First-principles data

When rhombohedral Fe3AlO6 [No. 146] (+1.6% [0001] uniaxial strain) is calculated with GGA-PBE, the lattice parameter a is 4.955 angstrom, the c is 13.93 angstrom, the crystal density is 4.885 g/cm³, the average nearest-neighbour interatomic distance is 1.915 angstrom, the minimum first-shell distance around Al is 1.889 angstrom and the largest Al–ligand distance in the first coordination shell is 1.986 angstrom.

We ran GGA-PBE on tetragonal TiHfCN [No. 123] (biaxial ε_∥ = +1.5%, (001) plane) and found that its lattice parameter a is 3.185 angstrom, its c is 4.466 angstrom, its crystal density is 9.252 g/cm³, its average nearest-neighbour interatomic distance is 2.233 angstrom, its minimum first-shell distance around Ti is 2.233 angstrom and its largest Ti–ligand distance in the first coordination shell is 2.252 angstrom.

When tetragonal Sr2TiNbO6 [No. 123] (biaxial ε_∥ = +1%, (001) plane) is calculated with GGA-PBEsol, the lattice parameter a is 4.003 angstrom, the c is 7.876 angstrom, the crystal density is 5.422 g/cm³, the average nearest-neighbour interatomic distance is 2.130 angstrom, the minimum first-shell distance around O is 1.956 angstrom and the largest O–ligand distance in the first coordination shell is 2.001 angstrom.

When Mg2PBr [P3m1] (-2.4% biaxial strain in the (0001) plane) is calculated with GGA-PBE, the lattice parameter a is 3.891 angstrom, the c is 6.875 angstrom, the crystal density is 2.939 g/cm³, the average nearest-neighbour interatomic distance is 2.558 angstrom, the minimum first-shell distance around P is 2.503 angstrom and the largest P–ligand distance in the first coordination shell is 2.598 angstrom.

When WMoS4 [P-6m2] (at 6 GPa) is calculated with PBE+D3(BJ), the lattice parameter a is 3.104 angstrom, the c is 11.51 angstrom, the crystal density is 7.056 g/cm³, the average nearest-neighbour interatomic distance is 2.385 angstrom, the minimum first-shell distance around S is 2.380 angstrom and the largest S–ligand distance in the first coordination shell is 2.390 angstrom.

We ran GGA-PBEsol on monoclinic HfZr2TiO8 [No. 3] (P = 6 GPa) and found that its lattice parameter a is 5.525 angstrom, its unit-cell parameter b is 5.535 angstrom, its c is 5.778 angstrom, its crystal density is 5.725 g/cm³, its average nearest-neighbour interatomic distance is 1.984 angstrom and its minimum first-shell distance around O is 1.934 angstrom.

When a sheet of MoO3 is calculated with GGA-PBE, the lattice parameter a is 3.679 angstrom, the unit-cell parameter b is 3.929 angstrom, the average nearest-neighbour interatomic distance is 1.766 angstrom, the separation of the outermost nuclei along the surface normal is 6.384 angstrom and the minimum first-shell distance around Mo is 1.680 angstrom.

We ran GGA-PBEsol on α-HGaO2 [No. 62] (+0.75% [010] uniaxial strain) and found that its lattice parameter a is 9.772 angstrom, its unit-cell parameter b is 2.998 angstrom, its c is 4.468 angstrom, its crystal density is 5.213 g/cm³, its average nearest-neighbour interatomic distance is 1.388 angstrom and its minimum first-shell distance around H is 1.042 angstrom. As measured, HGaO2 (Pnma) has a = 9.791, b = 2.973, c = 4.517 Å (293 K, diffraction, on the paper's own axes). As measured, unstrained HGaO2 (orthorhombic, Pnma) has a density of 5.2 g/cm³.

When WTiO4 [Pmn21] is calculated with r²SCAN, the lattice parameter a is 2.855 angstrom, the unit-cell parameter b is 9.551 angstrom, the c is 4.778 angstrom, the crystal density is 7.537 g/cm³, the average nearest-neighbour interatomic distance is 1.943 angstrom and the minimum first-shell distance around O is 1.897 angstrom.

When orthorhombic HfZrTi2O8 [No. 21] is calculated with GGA-PBE, the lattice parameter a is 5.537 angstrom, the unit-cell parameter b is 10.21 angstrom, the c is 5.537 angstrom, the crystal density is 5.238 g/cm³, the average nearest-neighbour interatomic distance is 1.998 angstrom and the minimum first-shell distance around Ti is 1.988 angstrom.

When monoclinic Fe2GaSb [No. 4] (biaxial ε_∥ = -0.8%, (001) plane) is calculated with GGA-PBE, the lattice parameter a is 4.825 angstrom, the unit-cell parameter b is 4.886 angstrom, the c is 4.927 angstrom, the crystal density is 8.669 g/cm³, the average nearest-neighbour interatomic distance is 2.496 angstrom and the minimum first-shell distance around Sb is 2.526 angstrom.

When Ta2Nb4AsP5 [Imm2] (+1% uniaxial strain along [001]) is calculated with r²SCAN, the lattice parameter a is 3.338 angstrom, the unit-cell parameter b is 3.345 angstrom, the c is 34.89 angstrom, the crystal density is 8.213 g/cm³, the average nearest-neighbour interatomic distance is 2.546 angstrom and the minimum first-shell distance around Ta is 2.526 angstrom.

When tetragonal LiOH [No. 129] (-0.8% [110] uniaxial strain) is calculated with PBE+D3(BJ), the lattice parameter a is 3.492 angstrom, the crystal density is 1.598 g/cm³, the average nearest-neighbour interatomic distance is 1.293 angstrom, the minimum first-shell distance around O is 0.969 angstrom, the largest O–ligand distance in the first coordination shell is 0.969 angstrom and the average Poisson strain is 0.212 %. In experiments on unstrained LiOH (P4/nmm), the density is 1430 kg/m³. In experiments on unstrained LiOH (tetragonal, P4/nmm), a = 3.557, c = 4.349 Å.

We ran GGA-PBEsol on hexagonal Ir4GeSi [No. 187] (P = 2.5 GPa) and found that its lattice parameter a is 4.187 angstrom, its c is 5.449 angstrom, its crystal density is 17.46 g/cm³, its average nearest-neighbour interatomic distance is 2.505 angstrom and its average Ir-site bond length (first coordination sphere) is 2.706 angstrom.

When rhombohedral GaS [No. 166] (-1% [1-100] uniaxial strain) is calculated with PBE+D3(BJ), the lattice parameter a is 3.592 angstrom, the c is 23.12 angstrom, the crystal density is 3.900 g/cm³, the average nearest-neighbour interatomic distance is 2.350 angstrom, the minimum first-shell distance around S is 2.350 angstrom and the largest S–ligand distance in the first coordination shell is 2.356 angstrom. When unstrained GaS (3-layer polytype, R-3m) is measured, a = 3.605, c = 23.45 Å (powder X-ray diffraction). When unstrained GaS (P63/mmc) is measured, the density is 3.86 g/cm³ (298 K).

When trigonal In2GaN2As [No. 156] (-2% [0001] uniaxial strain) is calculated with GGA-PBE, the lattice parameter a is 3.725 angstrom, the c is 18.17 angstrom, the crystal density is 6.119 g/cm³, the average nearest-neighbour interatomic distance is 2.193 angstrom, the minimum first-shell distance around Ga is 1.943 angstrom and the largest Ga–ligand distance in the first coordination shell is 2.203 angstrom.